Calculated properties

At the r2SCAN+rVV10 level, the v_La^× defect in rock-salt LaSb (32 atoms/cell) shows an electronic density of states near the Fermi level (within about 0.4 eV) of 0.340 states/eV per atom.
According to LDA, a 2D form of SbVC2 [R3m] (4L) (remark: doubtful) has a vacuum work function of 6.00 eV.
According to GGA-PBEsol, a sheet of Ge4TeS3Se4 (remark: doubtful: it includes the strain energy of another functional's geometry) has a ΔE_mix vs. isostructural 2D GeSSe and 2D GeTeSe of 7.090 meV/atom.
According to GGA-PBEsol, the Ga2PAs(001) surface [C2/m] (6.7 Å slab) has a conduction band minimum below the vacuum level of 4.45 eV.
According to MS2, TiSiC2 [P3m1] has an effective mass of electrons of 0.29 m0.
According to GGA-PBEsol, the Zr2InC MAX phase(10-10) surface (11.5 Å slab) has a specific surface energy of 2.38 J/m^2.
At the GGA-PBE level, S substituting for N (site 1 of 2) in beta-Si3N4 [P63/m] (1 in 16) shows an a-axis lattice constant of 7.770 Å, a length of lattice vector c of 2.984 Å, a mean distance between the dopant and its 3 nearest neighbours of 2.142 Å and a change in average atomic volume of 4.918 %.
According to optB88-vdW, the (010) surface of Ti3CrN4 [C2/m] (4.4 Å film) has a net magnetization of 0.17 Bohr magnetons per atom.
According to HSE, the SnGeSi4(010) surface [Cm] (d_slab = 8.0 Å, hydrogen termination) has a theoretical electronic band gap of 1.91 eV.
According to PET-OMAD-S (machine-learned potential), Sn4As3P [Pm-3m] has a formation energy of -0.09 eV atom⁻¹.
According to GLLB-SC, a thin (001)-oriented layer of SrS (thickness ≈ 12 Å, Pb substituted for the outermost Sr) has a theoretical electronic band gap of 2.68 eV.
According to GGA-PBEsol, the (10-10) surface of ZrHfC2 [R-3m] (4.7 Å film) has a specific surface energy of 4.22 J/m^2.
At the GGA-PBEsol level, Sn9Si7 [Cmm2] shows a formation energy of 0.13 eV atom⁻¹.
At the SevenNet-0 (machine-learned potential) level, Sr2TiNbO6 [P4/mmm] shows a formation energy of -2.99 eV atom⁻¹.
At the vdW-DF-cx level, the MgCdZn4O6(010) surface [Cm] (15.1 Å slab) shows an E_vac − E_VBM of 6.35 eV.
According to r2SCAN+rVV10, a thin (110)-oriented layer of BaTe (thickness ≈ 10 Å, Pb substituted for the outermost Ba) has a theoretical electronic band gap of 0.99 eV.
At the GGA-PBE level, the CaGeSi(11-20) surface [R3m] (5.9 Å slab) shows an avg. NN distance r_NN of 2.635 Å, a geometric slab thickness excluding atomic radii of 4.472 Å and a separation of the closest pair of atoms of 2.450 Å.
According to AM05, the L11 NiCu(10-10) surface (4.3 Å slab) has a vacuum work function of 4.71 eV.
According to LDA, the Cd_Sn^× defect in MgCdSnSiO6 [R3] (70 atoms/cell) has a theoretical widest gap in the density of states around E_F of 2.113 eV and a theoretical E_gap (HOMO-LUMO) of 0.254 eV.
At the GGA-PBEsol level, the (11-20) surface of InVC2 [R3m] (5.1 Å film) shows a specific surface energy of 1.75 J/m^2.
At the GGA-PBE level, the YInB2N4(010) surface [Cm] (5.8 Å slab) shows a conduction band minimum below the vacuum level of 3.53 eV.
At the AM05 level, TiVO4 [Cmmm] shows an electronic density of states near the Fermi level (within about 0.2 eV) of 0.469 states/eV per atom, a spin polarization P close to the Fermi level of 96.41 % and a largest local spin magnetic moment μ_spin of 0.901 Bohr magnetons.
According to GGA-PBE, the Ru3Cu(11-20) surface [P-6m2] (6.8 Å slab) has a specific surface energy of 2.79 J/m^2.
At the GGA-PBE level, cubic BaSnO3 [Pm-3m] shows a density of 6.940 g/cm³, an avg. NN distance r_NN of 2.260 Å, an a-axis lattice constant of 4.175 Å and an average nearest-neighbor distance around Ba (CN = 5) of 2.952 Å. In experiments on it, the density is 7.238 g/cm³ and a = 4.116 Å (cubic perovskite).